{"compound": "Mg2BeHg3Se3Te3", "space_group": "Cm", "method": "r2SCAN meta-GGA", "volume [Å³/atom]": 29.1}
{"compound": "WMoRuNi", "space_group": "P-1", "method": "r2SCAN meta-GGA", "volume [Å³/atom]": 13.8}
{"compound": "MgSc2Pd3", "space_group": "P4/mmm", "method": "HSE06 hybrid DFT", "volume [Å³/atom]": 17.3}
{"compound": "BaLa2SnO6", "space_group": "R3", "method": "DFT (PBEsol)", "volume [Å³/atom]": 16.6}
{"compound": "fcc Ir", "space_group": "Fm-3m", "system": "-1.6% biaxial strain in the (111) plane", "method": "vdW-DF2", "volume [Å³/atom]": 15.5, "observed": "unstrained Ir (Fm-3m): volume = 14.15 Å³/atom (diffraction)"}
{"compound": "RbMgP", "space_group": "P4/nmm", "method": "r2SCAN meta-GGA", "volume [Å³/atom]": 26.7}
{"compound": "pyrochlore lutetium titanate", "space_group": "Fd-3m", "method": "r2SCAN meta-GGA", "volume [Å³/atom]": 11.4}
{"compound": "GaAlNP", "space_group": "Pmc2_1", "system": "at 9 GPa", "method": "DFT (PBEsol)", "volume [Å³/atom]": 14.1}
{"compound": "KAgO2", "space_group": "C2/c", "system": "+1.5% biaxial strain in the (001) plane", "method": "PET-OMat-S (machine-learned potential)", "volume [Å³/atom]": 21.4}
{"compound": "Co4NiPtGa6", "space_group": "I4/mmm", "system": "at 15 GPa", "method": "r²SCAN+SOC", "volume [Å³/atom]": 11.4}
{"compound": "YPt3B", "space_group": "P4mm", "method": "BEEF-vdW", "volume [Å³/atom]": 16.3}
{"compound": "Pb5SSe3Te", "space_group": "I4mm", "method": "DFT (PBEsol)", "volume [Å³/atom]": 29.0}
{"compound": "strontium aluminum niobate", "space_group": "I4/m", "method": "DFT (PBEsol)", "volume [Å³/atom]": 11.7}
{"compound": "CoNiHg2", "space_group": "P4/mmm", "method": "DFT (PBEsol)", "remark": "not the ground state; doubtful: it relaxed to a cell whose proportions differ from the given one's by over 8%", "volume [Å³/atom]": 14.7}
{"compound": "La3SnO", "space_group": "Pm-3m", "method": "AM05", "volume [Å³/atom]": 24.9}
{"compound": "HfSi4C3Ge2", "space_group": "Cm", "method": "PET-OMAD-S (machine-learned potential)", "volume [Å³/atom]": 14.5}
{"compound": "WTi2S2Se4", "space_group": "Cm", "method": "HSE06+D3(BJ)", "volume [Å³/atom]": 19.0}
{"compound": "MoPdNi2Ge2", "space_group": "P4mm", "method": "SevenNet-0 (machine-learned potential)", "volume [Å³/atom]": 13.8}
{"compound": "Cs2CoS2F", "space_group": "P-3m1", "system": "+1.5% uniaxial strain along [0001]", "method": "HSE06 hybrid DFT", "volume [Å³/atom]": 22.3}
{"compound": "PdAg5", "space_group": "Cmmm", "system": "+2.4% biaxial strain in the (100) plane", "method": "r2SCAN meta-GGA", "volume [Å³/atom]": 17.0}
{"compound": "KIrS2", "space_group": "P6_3/mmc", "method": "vdW-DF-cx", "volume [Å³/atom]": 19.7}
{"compound": "RuPt", "space_group": "P4/nmm", "method": "WC", "volume [Å³/atom]": 14.3}
{"compound": "Sr2CoAuC", "space_group": "P4/mmm", "method": "DFT (PBEsol)", "volume [Å³/atom]": 20.9}
{"compound": "GeSiC2", "space_group": "P-6m2", "system": "at 6 GPa", "method": "rev-vdW-DF2", "volume [Å³/atom]": 13.1}
{"compound": "ordered Sn0.25Si0.25Ge0.5", "space_group": "P-4m2", "system": "at 2 GPa", "method": "GFN1-xTB (tight binding)", "volume [Å³/atom]": 24.6}
{"compound": "Sn2O3", "space_group": "C2/m", "system": "-2% biaxial strain in the (001) plane", "method": "HSE06+D3(BJ)", "volume [Å³/atom]": 14.7}
{"compound": "Cd6TeSe5", "space_group": "Cm", "method": "r²SCAN0", "volume [Å³/atom]": 29.5}
{"compound": "BeZn2Te3", "space_group": "Imm2", "method": "optPBE-vdW", "volume [Å³/atom]": 27.5}
{"compound": "ZnS", "space_group": "R3m", "system": "+1.5% biaxial strain in the (0001) plane", "method": "DFT (PBEsol)", "volume [Å³/atom]": 19.6, "observed": "unstrained ZnS (P63mc): volume = 19.81 Å³/atom (diffraction)"}
{"compound": "WRu2Ni", "space_group": "I4/mmm", "method": "PET-OMat-S (machine-learned potential)", "volume [Å³/atom]": 13.7}
{"compound": "Al2Se5", "space_group": "I4/m", "system": "+2% uniaxial strain along [100]", "method": "AM05", "volume [Å³/atom]": 25.0}
{"compound": "ordered Ga0.625In0.375P", "space_group": "P3m1", "method": "GFN1-xTB (tight binding)", "volume [Å³/atom]": 23.6}